HfSSe in R3m, #160; PBE+D3(BJ); atomic volume 22.8 Å^3/atom
IrCo5 in Amm2, at 3 GPa; SevenNet-0 (machine-learned potential); atomic volume 11.3 Å^3/atom
RuCo2TiSi4 in R-3m, #166; DFT (PBE); atomic volume 12.7 Å^3/atom
EuPtCd in Pnma, #62; PBE+U; atomic volume 24.3 Å^3/atom
BaSrTi2O6 in I4mm, #107; PET-OMat-S (machine-learned potential); atomic volume 12.9 Å^3/atom
GaAlP2 in P-4m2; DFT (PBE); atomic volume 20.9 Å^3/atom
HfSnS4 in Imma, #74, -0.75% biaxial strain in the (010) plane; MACE-MPA-0 (machine-learned potential); atomic volume 23.7 Å^3/atom
ZrW in Cmmm; DFT (PBEsol); atomic volume 18.0 Å^3/atom
AgZn in R-3m, #166; PBE+D3(BJ); atomic volume 15.5 Å^3/atom [measured: AgZn (Pm-3m): volume = 15.72 Å³/atom (diffraction)]
InAlP2 in R3m, #160, at 8 GPa; DFT (PBEsol); atomic volume 20.9 Å^3/atom
AlBNP in P3m1, #156; DFT-LDA; atomic volume 12.7 Å^3/atom
In2PAs in P-4m2, #115, at 4 GPa; DFT (PBE); atomic volume 26.2 Å^3/atom
CsLaCl4 in R-3m, #166; DFT (PBEsol); atomic volume 32.5 Å^3/atom
ScTaO4 in Cmc21, at 12 GPa; DFT (PBE); atomic volume 11.7 Å^3/atom
SnSi7 in I-42m, #121; DFT-LDA; atomic volume 21.4 Å^3/atom
InSb; revTPSS; atomic volume 35.1 Å^3/atom [measured: volume = 34.12 Å³/atom (diffraction)]
GeSiO4 in Pmn21; PET-OMat-S+D3(BJ) (machine-learned potential); atomic volume 8.7 Å^3/atom
Al3PAsSb in P3m1, #156; PBEsol+D3; atomic volume 24.0 Å^3/atom
TiAuAg2 in P4/mmm, #123; EAM (force field); atomic volume 17.5 Å^3/atom
Na2AlBC2 in P-6m2, #187, at 2 GPa; PET-OMat-S (machine-learned potential); atomic volume 12.3 Å^3/atom
NaNb4O5F in P4/mmm, #123, +2% biaxial strain in the (001) plane; PET-OMAD-S (machine-learned potential); atomic volume 13.2 Å^3/atom
HfZrNbN3 in Imm2, #44, +1% uniaxial strain along [100]; DFT (PBEsol); atomic volume 11.3 Å^3/atom
Al4SbAs3 in P-43m, #215, -1.5% uniaxial strain along [001]; DFT (PBE); atomic volume 25.0 Å^3/atom
CdZnGeO4 in Pmc2_1, #26, at 4 GPa; DFT (PBE); atomic volume 10.8 Å^3/atom
SnGeSi2O8 in Imm2, #44, +1.2% biaxial strain in the (100) plane; rigid-ion Morse (force field); atomic volume 9.7 Å^3/atom
TiWTa2 in C2/m, #12, C2/m order with 44% unlike pairs; DFT (PBEsol); atomic volume 16.7 Å^3/atom
AgCu2Al in F-43m, at 3 GPa; WC; atomic volume 13.3 Å^3/atom
C40 CrSi2, +1.2% uniaxial strain along [0001]; r2SCAN meta-GGA; atomic volume 11.7 Å^3/atom [measured: unstrained CrSi2 (P6422): volume = 12.02 Å³/atom (diffraction)]
ScTaSbP in P-6m2, +2.4% uniaxial strain along [1-100]; PET-OMat-S (machine-learned potential); atomic volume 20.1 Å^3/atom
WZr3Si2Ge2 in Pm; r2SCAN meta-GGA; atomic volume 17.2 Å^3/atom
TiSiO4 in F-43m; PBE+U; atomic volume 21.4 Å^3/atom
PbGe2C in P3m1, at 4 GPa; DFT-LDA; atomic volume 17.8 Å^3/atom